Simulation summary

AlAs2In2Sb (I-4m2, #119), neutral Al-on-Sb antisite defect, under -3% of biaxial strain in the (001) plane (on the ordered crystal's own axes), 30-atom cell, from the pure elements / PBE+D3(BJ) (remark: doubtful: it includes the strain energy of another functional's geometry) / ΔEf: 1.24 eV
MoTaW (Fmm2, #42) / GGA-PBE / a: 3.207 Å / lattice parameter b: 4.594 Å / c-axis length: 13.55 Å / crystallographic density Dx: 15.33 g/cc / average nearest-neighbor distance: 2.739 Å / shortest interatomic distance: 2.713 Å
stishovite (SiO2) (P42/mnm), (100) surface, 10.6 Å film / PET-OMat-S (machine-learned potential) / surface energy: 1.00 J/m^2 [lab value: SiO2 (phase not stated): mean surface energy = 0.307 J/m² (silica)]
Pt4S5SeTe2, 2D sheet / LDA (remark: doubtful: it includes the strain energy of another functional's geometry) / alloy formation energy referenced to the corresponding Pt2Se3Te and Pt2S3Te sheets: 8.813 meV per atom
YLu3Ni4Sb4 (P-43m) / PET-OMat-S (machine-learned potential) / compression modulus: 91 GPa
MnP-type NiSi (Pnma) / GGA-PBE / DOS within ~0.2 eV of EF: 0.245 states/eV per atom
ordered GaSe0.875S0.125 (P3m1, #156), As atom occupying a Se lattice site (site 4 of 7), 14.3% As / vdW-DF-cx (remark: doubtful) / M_tot per cell: 0.097 μB / maximum local spin moment: 0.020 μB
germanium monoxide (P4/nmm, #129), neutral O vacancy, 32-atom cell / HSE06@PBE / theoretical width of the largest electronic gap close to EF: 0.674 eV / theoretical energy separation between the highest filled and lowest empty states: 0.674 eV
Al2As3In (I-4m2, #119) / GGA-PBEsol / a: 4.110 Å / c-axis length: 17.45 Å / crystallographic density Dx: 4.436 g/cc / average nearest-neighbor distance: 2.493 Å / In–neighbour distance averaged over the 4 closest atoms: 2.609 Å
Cd3SiO5 (P4/nmm), neutral Cd vacancy (5-fold site), 36-atom cell, from the pure elements / MACE-MPA-0 (machine-learned potential) / ΔEf: 4.49 eV
1T-vanadium ditelluride (P-3m1, #164) / HSEsol / magnetization M: 0.45 μB per atom
Ga2TeSe (R3m), sheet, 1 layer / PBE+D3(BJ) / average nearest-neighbor distance: 2.513 Å / thickness between the outermost atoms: 4.899 Å / a: 3.931 Å
boron phosphide, slab cut parallel to the (110) plane, about 10 Å thick / HSE06@PBE / theoretical energy gap: 1.29 eV
rhombohedral Bi2Se3 (R-3m), sheet, 1 layer / HSE06@PBE / theoretical energy gap: 1.46 eV [lab value: Bi2Se3 (tetradymite-type, 6 quintuple layers, R-3m): optical gap = 0.5 eV (few layers, film, 6 layers, optical absorption)]
S6SeSn4Te (Cm, #8) / PET-OMAD-S (machine-learned potential) / enthalpy of formation: -0.36 eV atom⁻¹
GeBi2Te4 (R-3m), sheet, 2 layers / r2SCAN+rVV10 / E_vac − E_CBM: 4.19 eV